Compound & Symmetry & Case & measured & Theory & Remark & Result \\
\hline
monoclinic Na3SbO & #8 & - & - & r2SCAN+rVV10 & - & average volume per atom 21.6 Å³ per atom \\
CsScSe2 & R3m & - & - & r²SCAN & - & B0 42 GPa \\
trigonal Ca6BeZn14Sb14 (calcium beryllium zinc antimonide) & #143 & non-spin-polarized & - & HSEsol & - & average volume per atom 24.8 Å³ per atom \\
monoclinic NaSc6HfTa2C6Cl6 & #12 & - & - & r²SCAN & - & computed band gap 0.00 eV \\
orthorhombic Tl2GaCl9 (thallium gallium chloride) & #20 & - & - & r²SCAN & - & average volume per atom 31.7 Å³ per atom \\
BaCuInS3 & Cm & - & - & r2SCAN+rVV10 & - & computed band gap 1.08 eV \\
monoclinic Cu2MgSiTeSe3 & #8 & (001) facet & - & r2SCAN+rVV10 & - & semilocal EA 3.65 eV; ionisation energy I at the semilocal level 4.79 eV \\
rhombohedral CdBON & #167 & - & - & HSE06 & - & computed band gap 3.51 eV \\
monoclinic CuMg7Hg23BS32 & #8 & - & - & HSEsol & - & energy above the convex hull of competing phases 37 meV/atom \\
cubic Sc12AlSe16 (scandium aluminum selenide) & #217 & - & - & r²SCAN & - & crystal density 4.73 g/cc; energy above the convex hull of competing phases 37 meV/atom; cohesive energy of the solid 5.05 eV per atom; DOS at EF 0.30 per eV per atom \\
BaHfSeS2 & Pnma & - & - & r²SCAN & - & formation energy per atom -2.07 eV per atom \\
cubic HfPt7 intermetallic & #225 & - & - & r²SCAN & - & magnetic moment per atom 0.00 μB per atom \\
tetragonal anhydrous lithium hydroxide (LiOH) & #129 & - & bulk modulus 11.4 GPa (neutron powder diffraction) & r2SCAN+D4 & - & B0 24 GPa \\
paraelectric SbSI & Pnma & - & - & r2SCAN+rVV10 & - & magnetic moment per atom 0.00 μB per atom \\
monoclinic Lu12Zr10GeSiO42 & #8 & - & - & r²SCAN & - & formation energy per atom -3.58 eV per atom \\
monoclinic HgZn38PtTe40 (mercury zinc platinum telluride) & #6 & - & - & r2SCAN+rVV10 & - & formation energy per atom -0.50 eV per atom \\
Ti16Ge8O47Te & P1 & - & - & HSEsol & - & formation energy per atom -2.63 eV per atom \\
orthorhombic Co2IrB (cobalt iridium boride) & #62 & - & - & r²SCAN & - & magnetic moment per atom 0.89 μB per atom \\
orthorhombic ZnAlAsTe & #31 & (010) facet & - & r²SCAN & - & surface energy per unit area 0.48 J/m² \\
rhombohedral gallium iron oxide (FeGaO3) & #148 & - & - & HSE06 & - & formation energy per atom -1.81 eV per atom \\
tetragonal BiIn3Te2 (bismuth indium telluride) & #139 & (001) facet & - & r2SCAN+rVV10 & - & surface energy per unit area 0.45 J/m² \\
Rb2Ge2S5 & C2/c & - & - & r2SCAN+rVV10 & - & shear modulus μ 8 GPa; Young's modulus 20 GPa \\
KHf3Ti6Sn2Bi3 & C2/m & - & - & r²SCAN & - & average volume per atom 23.1 Å³ per atom \\
Mn3Fe2Si3 & P63/mcm & - & - & r²SCAN & - & crystal density 6.15 g/cc; cohesive energy of the solid 4.49 eV per atom; DOS at EF 0.389 per eV per atom \\
rhombohedral BiAlO3 & #161 & - & - & HSE06 & - & computed band gap 4.14 eV \\
triclinic TlSn30TcSe32 (thallium tin technetium selenide) & #1 & - & - & r2SCAN+rVV10 & - & magnetic moment per atom 0.00 μB per atom \\
tetragonal InAl2Sb3 (indium aluminum antimonide) & #115 & - & - & DD-r2SCANH with spin-orbit coupling & - & computed band gap 1.36 eV \\
trigonal InGaS3 (indium gallium sulfide) & #158 & - & - & r2SCAN+rVV10 & - & magnetic moment per atom 0.00 μB per atom \\
tetragonal KPt4CdB2 (potassium platinum cadmium boride) & #121 & face: (0 0 1) & - & r²SCAN & with most of the surface rearranged & weighted surface energy γ̄ (Wulff shape) 0.89 J/m²; largest {hkl} Wulff area fraction 36 %; Wulff shape flatness 1.96; Wulff shape elongation 1; degree of sphericity of the equilibrium crystal habit 0.88; energy of formation of a 5 nm nanocrystal -0.206 eV per atom \\
cubic Rb3Li3Fe2F12 (rubidium lithium iron fluoride) & #230 & - & - & r2SCAN+U & - & crystal density 3.52 g/cc; energy above the convex hull of competing phases 52 meV/atom \\
trigonal strontium acetylide (SrC2) & #152 & - & SrC2 (tetragonal, I4/mmm): formation enthalpy -84.5 kJ/mol (298 K) & r²SCAN & - & formation energy per atom -0.14 eV per atom \\
triclinic Y5Ge4Se14 & #1 & (-111) facet & - & r2SCAN+rVV10 & - & surface energy per unit area 0.54 J/m² \\